Simulation summary

With r2SCAN+rVV10, we obtain for AlBN2 (P-6m2) a computed energy gap of 2.83 eV. Calculations on Ti3VO6 (R3) (+0.75% uniaxial strain along [11-20]) with DFT (PBEsol) (remark: doubtful: the average over energy may be far from the value at the Fermi level itself, and can even change the other way) yield a spin polarisation of the electronic states near the Fermi level of -41.99 %. Calculations on Sc5Al2Sb7 (C2/m) with SevenNet-l3i5 (machine-learned potential) yield a heat of formation of -0.62 eV per atom. Calculations on ordered RuGe0.5Si0.5 (P2_1) (uniaxial strain ∥ [010]: +1.6%) with MACE-MPA-0 (machine-learned potential) yield an E_strain of 1.784 meV/atom and a uniaxial stress (+ tensile, − compressive) of 2.497 GPa. With DFT (PBEsol), we obtain for LuInSi2O7 (C2) a harmonic average of the effective mass of holes over crystal directions of 2.748 mₑ. With DFT (PBEsol), we obtain for PtCu5 (C2/m) (uniaxial strain ∥ [001]: +0.5%) a density of electronic states g(E) within roughly 0.2 eV on either side of the Fermi level of 0.321 states/eV per atom, an E_strain of 0.112 meV/atom and a uniaxial stress (+ tensile, − compressive) of 0.712 GPa. With DFT (PBE), we obtain for Y2Se2Te (I-4m2) an elastic stiffness constant C44 of -56.56 GPa. Calculations on elpasolite dipotassium sodium aluminum hexafluoride (under biaxial strain of +1% in the (111) plane) with DFT (PBEsol) yield a cell parameter a of 8.156 Å, a density ρ of 2.965 g/cm³, a mean nearest-neighbour (NN) spacing of 2.073 Å, a shortest bond length from Na to its first coordination sphere of 2.256 Å, a maximum first-shell bond length around sodium of 2.256 Å and an εzz (z normal to the (111) plane) of -0.707 %. In experiments on unstrained K2NaAlF6 (cubic Fm3m elpasolite, Fm-3m), a = 8.119 Å (X-ray diffraction). In experiments on unstrained K2NaAlF6 (elpasolite, Fm-3m), the density is 3.002 g/cm³ (calculated from X-ray cell). With DFT (PBEsol), we obtain for Ga3P2N (Cc) (under uniaxial strain of +3% in the [100] direction, other dimensions fixed) a harmonic average of the effective mass of holes over crystal directions of 0.217 mₑ, an E_strain of 9.133 meV/atom and a uniaxial stress (+ tensile, − compressive) of 5.775 GPa. Calculations on α-quartz SiO2 (P3221) (at 1.5 GPa) with GLLB-SC (remark: doubtful) yield a harmonic average of the effective mass of holes over crystal directions of 3.296 mₑ. Calculations on WSTe (P-3m1) (P-3m1 configuration, 15% heteroatomic pairs) with DFT-LDA (remark: doubtful: it includes the strain energy of another functional's geometry) yield a heat of formation of -0.49 eV per atom. With GFN1-xTB (tight binding), we obtain for In5AlP6 (P3m1) a volume per atom of 25.6 Å³/atom. With DFT (PBE), we obtain for ordered CaZr0.5Ti0.5O3 (Amm2) (using the Pb2ZrTiO6 cell parameters) (remark: without LO-TO splitting) a top zone-centre optical mode of 790 cm⁻¹. Calculations on MoSnN2 (R-3m) (at a pressure of 7.5 GPa) with r2SCAN meta-GGA yield a cell parameter a of 2.966 Å, a c lattice constant of 19.48 Å, a density ρ of 8.143 g/cm³, a mean nearest-neighbour (NN) spacing of 2.230 Å and an average nearest-neighbor distance at the 6-coordinate Mo site of 2.077 Å. With PET-OMAD-S (machine-learned potential), we obtain for RuPdNi2Si4 (Pm) (uniaxial strain ∥ [010]: +1.5%) a volume per atom of 13.0 Å³/atom. With SCAN, we obtain for LaZn2 (P6/mmm) (at 4 GPa) a density of electronic states g(E) within roughly 0.2 eV on either side of the Fermi level of 0.661 states/eV per atom and a ⟨vF⟩ of 4.864 10⁵ m/s. Calculations on delafossite copper indium oxide (under biaxial strain of +1.6% in the (11-20) plane) with SevenNet-l3i5 (machine-learned potential) (remark: without LO-TO splitting) yield a top zone-centre optical mode of 589 cm⁻¹. Experiment gives unstrained CuInO2 (3-layer polytype, R-3m) a highest zone-centre phonon of 678 cm⁻¹ (powder, Raman). With PBE+D3(BJ), we obtain for MoCrS4 (P-6m2) a Voigt–Reuss–Hill shear modulus of 43.39 GPa, a modulus of elasticity (Hill average) of 104.6 GPa, an elastic stiffness constant C11 of 223.5 GPa, an elastic stiffness constant C12 of 53.42 GPa and an elastic stiffness constant C13 of 10.71 GPa. Calculations on ordered LiTa0.5Nb0.5Se3 (R3) with RPBE (remark: doubtful: it includes the strain energy of another functional's geometry) yield a heat of formation of -0.77 eV per atom. With DFT (PBEsol), we obtain for Sc2Pt8GaSb (R3m) (at a pressure of 3 GPa) a cell parameter a of 5.233 Å, a c lattice constant of 25.89 Å, a density ρ of 14.94 g/cm³, a mean nearest-neighbour (NN) spacing of 2.689 Å, a shortest bond length from Sc to its first coordination sphere of 2.840 Å and a maximum first-shell bond length around scandium of 3.477 Å. Calculations on NaNbO2S (P4/mmm) with r2SCAN meta-GGA yield a computed direct gap Eg,dir of 1.250 eV. With DFT (PBE), we obtain for Zr4CoSi (P4/mcc) a volume per atom of 19.0 Å³/atom. With DFT (PBEsol), we obtain for GeSi2 (C2/m) (+1.2% uniaxial strain along [100]) a cell parameter a of 13.08 Å, a cell length b of 3.902 Å, a c lattice constant of 5.505 Å, a density ρ of 3.371 g/cm³, a mean nearest-neighbour (NN) spacing of 2.375 Å and a shortest bond length from Si to its first coordination sphere of 2.355 Å. With r2SCAN+D3(BJ), we obtain for ordered InTe0.25Se0.25S0.5 (P3m1) a harmonic average of the effective mass of holes over crystal directions of 0.358 mₑ, a Voigt–Reuss–Hill shear modulus of 15.40 GPa, a modulus of elasticity (Hill average) of 38.80 GPa, an elastic stiffness constant C11 of 70.59 GPa and an elastic stiffness constant C12 of 23.63 GPa.